Simulation summary

crystal & symmetry & case & observed & theory & result \\
\hline
SnHf$_{2}$Te$_{6}$ & C2/m & - & - & rVV10 & mean atomic volume 33.0 Å³/atom \\
Y$_{4}$SeTe$_{5}$ & C2/m & lattice parameters set to Y$_{4}$STe$_{5}$ values & - & r2SCAN & Debye temperature from elastic constants 207.0 K \\
AlIn$_{4}$P$_{3}$Sb$_{2}$ & Imm2 & - & - & MACE-MPA-0 (machine-learned potential) & softest optical mode frequency at q = 0 (negative if unstable) 36.25 cm⁻¹ \\
Zn$_{5}$Ag & Cmmm & - & - & PET-OMAD-S (machine-learned potential) & bulk modulus B$_{0}$ 110 GPa \\
Mg4Pt2Ag & R-3m & -1.6% biaxial strain in the (0001) plane & - & PET-OMat-S (machine-learned potential) & mean atomic volume 18.2 Å³/atom \\
Au$_{2}$Ag$_{3}$Pd$_{5}$Mg$_{2}$ & Cm & - & - & HSE06 & computed band gap 0.00 eV \\
GaPd$_{2}$ & C2/m & - & - & HSE06 & softest optical mode frequency at q = 0 (negative if unstable) 58.70 cm⁻¹ \\
Ti2V6C4AsP3 & Cm & - & - & HSE12s & average DOS within approximately ±0.4 eV of the Fermi level 0.291 states/eV per atom \\
ScAlPAs & I41md & - & - & HSE06 & computed band gap 0.00 eV \\
MnMg$_{3}$O$_{4}$ & Cmmm & - & - & HSE06+BSE & n(589 nm) with excitonic effects 1.821 \\
D03 Fe$_{3}$Si & - & uniaxial strain ε = -1.2% along [001] & unstrained Fe3Si (Fm-3m): volume 11.24 Å³/atom (diffraction) & PBEsol & mean atomic volume 10.5 Å³/atom \\
awaruite (FeNi$_{3}$) & - & - & - & MN12-SX & computed band gap 0.00 eV \\